| Compound | Space group | Theory | Isotropic shear modulus [GPa] | Isotropic Young's modulus [GPa] | Isotropic Poisson's ratio | Elastic constant C11 [GPa] | Elastic constant C12 [GPa] | Elastic constant C13 [GPa] | observed |
|---|---|---|---|---|---|---|---|---|---|
| Na | Im-3m | rVV10 | 2.98 | 8.02 | 0.344 | 9.6 | 8.1 | 8.1 | shear modulus = 1.7 GPa (295 K, acoustic), Young's modulus = 6.8 GPa (bcc, 298 K), Poisson's ratio = 0.315, C11 = 7 GPa (bcc, single crystal, 298 K), C12 = 6.22 GPa (bcc, single crystal) |